DFT results

rhombohedral RbGeI3 (R3m), -3% biaxial strain in the (10-10) plane
functional: DFT (PBEsol)
unit cell dimension c: 9.792 Å
density ρ: 4.719 g/cm³
lattice strain Δd/d0 of the (10-10) planes: 2.529 %

CaCN2 (R-3m), -0.5% biaxial strain in the (0001) plane
functional: DFT (PBEsol)
unit cell dimension c: 14.82 Å
density ρ: 2.341 g/cm³
avg. NN distance rNN: 1.536 Å
minimum distance from C to its nearest neighbors: 1.234 Å
first-shell C bond distance (max.): 1.234 Å
lattice strain Δd/d0 of the (0001) planes: 0.269 %
experimental value: unstrained CaCN2 (F5_1 type, R-3m): a = 3.68, c = 14.88 Å; unstrained CaCN2 (trigonal, R-3m): density = 2.29 g/cm³ (293 K)

tetragonal WO3 (P4/ncc), -1.5% biaxial strain in the (100) plane
functional: DFT (PBE)
unit cell dimension c: 7.850 Å
density ρ: 6.966 g/cm³
avg. NN distance rNN: 1.842 Å
minimum distance from O to its nearest neighbors: 1.775 Å
first-shell O bond distance (max.): 1.916 Å
lattice strain Δd/d0 of the (100) planes: 0.239 %
experimental value: unstrained WO3 (P21/c): density = 7.27 g/cm³ (X-ray density); unstrained WO3 (P4/ncc): a = 5.288, c = 7.863 Å (diffraction)

HfN3Zr2 (I4/mmm), (100) in-plane biaxial strain of -2%
functional: DFT (PBEsol)
unit cell dimension c: 13.34 Å
density ρ: 9.827 g/cm³
avg. NN distance rNN: 2.212 Å
minimum distance from N to its nearest neighbors: 2.182 Å
first-shell N bond distance (max.): 2.261 Å
lattice strain Δd/d0 of the (100) planes: 1.437 %

In2AuCl3 (P-3m1), at 1.5 GPa
functional: DFT (PBEsol)
remark: doubtful
unit cell dimension c: 9.973 Å

C2Ca3Sn2Zr3 (P-4m2), (100) in-plane biaxial strain of +1%
functional: DFT (PBEsol)
unit cell dimension c: 9.463 Å
density ρ: 5.212 g/cm³
avg. NN distance rNN: 2.512 Å
minimum distance from C to its nearest neighbors: 2.221 Å
first-shell C bond distance (max.): 2.510 Å
lattice strain Δd/d0 of the (100) planes: -0.402 %

PbSiC2 (P3m1), -0.5% biaxial strain in the (10-10) plane
functional: DFT (PBE)
unit cell dimension c: 5.681 Å
density ρ: 7.561 g/cm³
avg. NN distance rNN: 1.981 Å
minimum distance from Pb to its nearest neighbors: 2.191 Å
first-shell Pb bond distance (max.): 2.314 Å
lattice strain Δd/d0 of the (10-10) planes: 0.226 %

O4TiV (P-421m), (100) in-plane biaxial strain of -3%
functional: DFT (PBEsol)
unit cell dimension c: 5.612 Å
density ρ: 4.590 g/cm³
avg. NN distance rNN: 1.889 Å
minimum distance from V to its nearest neighbors: 1.871 Å
first-shell V bond distance (max.): 1.941 Å
lattice strain Δd/d0 of the (100) planes: 3.565 %

Zr3O (P6322), +0.5% biaxial strain in the (10-10) plane
functional: DFT (PBEsol)
unit cell dimension c: 5.185 Å
density ρ: 6.866 g/cm³
avg. NN distance rNN: 2.251 Å
minimum distance from Zr to its nearest neighbors: 2.250 Å
first-shell Zr bond distance (max.): 2.263 Å
lattice strain Δd/d0 of the (10-10) planes: -0.507 %
experimental value: Zr3O (P6322): a = 5.617, c = 5.185 Å (powder, doped, neutron diffraction)

Cu4Ga3InO8 (P-3m1), (10-10) in-plane biaxial strain of -2%
functional: DFT (PBEsol)
unit cell dimension c: 22.55 Å
density ρ: 6.446 g/cm³
avg. NN distance rNN: 1.862 Å
minimum distance from O to its nearest neighbors: 1.807 Å
first-shell O bond distance (max.): 2.041 Å
lattice strain Δd/d0 of the (10-10) planes: 2.019 %

2H-MoTe2, under uniaxial strain of +2% in the [11-20] direction
functional: r2SCAN+rVV10
unit cell dimension c: 14.15 Å
density ρ: 7.458 g/cm³
avg. NN distance rNN: 2.718 Å
minimum distance from Mo to its nearest neighbors: 2.718 Å
first-shell Mo bond distance (max.): 2.735 Å
average transverse strain: -0.455 %
experimental value: unstrained MoTe2 (2H, P63/mmc): a = 3.53, c = 13.96 Å; unstrained MoTe2 (P63/mmc): density = 7.7 g/cm³

In4S3Se3 (R32), (10-10) in-plane biaxial strain of -3.6%
functional: DFT (PBE)
unit cell dimension c: 17.73 Å
density ρ: 5.465 g/cm³
avg. NN distance rNN: 2.615 Å
minimum distance from Se to its nearest neighbors: 2.636 Å
first-shell Se bond distance (max.): 2.906 Å
lattice strain Δd/d0 of the (10-10) planes: 4.388 %

MnTe2Zr6 (P-62m), (10-10) in-plane biaxial strain of -3%
functional: DFT (PBE)
unit cell dimension c: 3.528 Å
density ρ: 7.635 g/cm³
avg. NN distance rNN: 2.784 Å
minimum distance from Zr to its nearest neighbors: 2.588 Å
first-shell Zr bond distance (max.): 3.528 Å
lattice strain Δd/d0 of the (10-10) planes: 2.895 %

Fe2PdRu (P4/mmm), (100) in-plane biaxial strain of -1.5%
functional: DFT (PBEsol)
remark: not the ground state
unit cell dimension c: 5.795 Å
density ρ: 10.24 g/cm³
avg. NN distance rNN: 2.543 Å
minimum distance from Fe to its nearest neighbors: 2.522 Å
first-shell Fe bond distance (max.): 3.051 Å
lattice strain Δd/d0 of the (100) planes: 2.622 %

Mg2O6SiSn (R3), (10-10) in-plane biaxial strain of +0.75%
functional: DFT (PBE)
unit cell dimension c: 13.88 Å
density ρ: 4.653 g/cm³
avg. NN distance rNN: 1.901 Å
minimum distance from Mg to its nearest neighbors: 2.022 Å
first-shell Mg bond distance (max.): 2.285 Å
lattice strain Δd/d0 of the (10-10) planes: -0.442 %

AgAs2BaRh (I-4m2), (001) in-plane biaxial strain of +3%
functional: DFT (PBE)
remark: doubtful
unit cell dimension c: 11.06 Å

Pt3S2Se3Te (R3)
functional: DFT (PBEsol)
remark: doubtful
unit cell dimension c: 14.99 Å

Cu4K3Mo4N8Na (I-4m2), 6 GPa
functional: DFT (PBE)
unit cell dimension c: 11.82 Å
density ρ: 4.855 g/cm³
avg. NN distance rNN: 2.129 Å
minimum distance from N to its nearest neighbors: 1.963 Å
relative change in volume ΔV/V0: -7.818 %

CCr2N (P-6m2), (10-10) in-plane biaxial strain of +1.2%
functional: DFT (PBEsol)
unit cell dimension c: 10.44 Å
density ρ: 6.680 g/cm³
avg. NN distance rNN: 2.009 Å
minimum distance from Cr to its nearest neighbors: 1.991 Å
first-shell Cr bond distance (max.): 2.036 Å
lattice strain Δd/d0 of the (10-10) planes: -0.627 %

FeCoNi (I4mm), +2% biaxial strain in the (100) plane
functional: DFT (PBE)
unit cell dimension c: 11.04 Å
density ρ: 8.374 g/cm³
avg. NN distance rNN: 2.452 Å
minimum distance from Fe to its nearest neighbors: 2.452 Å
first-shell Fe bond distance (max.): 2.580 Å
lattice strain Δd/d0 of the (100) planes: -1.517 %

Bi2IO4Pr (P4/mmm), under uniaxial strain of +0.5% in the [100] direction
functional: DFT (PBEsol)
unit cell dimension c: 9.431 Å
density ρ: 8.394 g/cm³
avg. NN distance rNN: 2.444 Å
minimum distance from Bi to its nearest neighbors: 2.254 Å
first-shell Bi bond distance (max.): 2.262 Å
average transverse strain: -0.178 %
experimental value: unstrained Bi2IO4Pr (P4/mmm): a = 3.969, c = 9.619 Å (diffraction)

InScAl2N4 (P3m1), -1% biaxial strain in the (10-10) plane
functional: DFT (PBE)
unit cell dimension c: 10.65 Å
density ρ: 4.380 g/cm³
avg. NN distance rNN: 1.964 Å
minimum distance from Sc to its nearest neighbors: 2.044 Å
first-shell Sc bond distance (max.): 2.133 Å
lattice strain Δd/d0 of the (10-10) planes: 0.826 %

In6WO12 (R-3), +1% uniaxial strain along [11-20]
functional: DFT (r2SCAN)
unit cell dimension c: 8.950 Å
density ρ: 7.481 g/cm³
avg. NN distance rNN: 2.027 Å
minimum distance from In to its nearest neighbors: 2.077 Å
first-shell In bond distance (max.): 2.313 Å
average transverse strain: -0.332 %
experimental value: unstrained In6WO12 (rhombohedral, R-3): a = 9.48, c = 8.941 Å (powder, X-ray diffraction)

Co8MoNb2Ti (P-4m2), (100) in-plane biaxial strain of -2%
functional: DFT (PBE)
unit cell dimension c: 6.544 Å
density ρ: 9.157 g/cm³
avg. NN distance rNN: 2.441 Å
minimum distance from Nb to its nearest neighbors: 2.677 Å
first-shell Nb bond distance (max.): 2.912 Å
lattice strain Δd/d0 of the (100) planes: 1.575 %

LaO6RbSn2 (P4/mmm), (100) in-plane biaxial strain of -0.75%
functional: DFT (PBEsol)
unit cell dimension c: 8.126 Å
density ρ: 6.902 g/cm³
avg. NN distance rNN: 2.184 Å
minimum distance from Rb to its nearest neighbors: 2.874 Å
first-shell Rb bond distance (max.): 3.093 Å
lattice strain Δd/d0 of the (100) planes: 0.464 %

tetragonal MgMoO6Sr2, under uniaxial strain of +1.2% in the [100] direction
functional: DFT (PBEsol)
unit cell dimension c: 7.919 Å
density ρ: 5.311 g/cm³
avg. NN distance rNN: 2.060 Å
minimum distance from Mo to its nearest neighbors: 1.913 Å
first-shell Mo bond distance (max.): 1.916 Å
average transverse strain: -0.282 %
experimental value: unstrained MgMoO6Sr2 (I4/m): a = 5.571, c = 7.923 Å (298 K, neutron powder diffraction)

CoIn9KNi (P-6m2), (10-10) in-plane biaxial strain of -2.4%
functional: DFT (PBEsol)
unit cell dimension c: 4.165 Å
density ρ: 7.349 g/cm³
avg. NN distance rNN: 2.747 Å
minimum distance from In to its nearest neighbors: 2.487 Å
first-shell In bond distance (max.): 3.314 Å
lattice strain Δd/d0 of the (10-10) planes: 2.058 %

CNbPV (P-6m2), (10-10) in-plane biaxial strain of -0.8%
functional: DFT (PBEsol)
unit cell dimension c: 11.06 Å
density ρ: 6.489 g/cm³
avg. NN distance rNN: 2.197 Å
minimum distance from C to its nearest neighbors: 2.067 Å
first-shell C bond distance (max.): 2.198 Å
lattice strain Δd/d0 of the (10-10) planes: 0.643 %

S2SnZn (P4/nmm), 2 GPa
functional: r2SCAN+rVV10
remark: doubtful
unit cell dimension c: 7.870 Å

AlBN2 (P-4m2), (100) in-plane biaxial strain of +1%
functional: DFT (PBE)
unit cell dimension c: 4.183 Å
density ρ: 3.280 g/cm³
avg. NN distance rNN: 1.709 Å
minimum distance from N to its nearest neighbors: 1.654 Å
first-shell N bond distance (max.): 1.865 Å
lattice strain Δd/d0 of the (100) planes: -0.351 %

CuS2Sn (P4mm)
functional: rev-vdW-DF2
remark: doubtful
unit cell dimension c: 3.733 Å

BaCaZr2O6 (Pmm2)
functional: DFT (PBE)
remark: doubtful
unit cell dimension c: 4.262 Å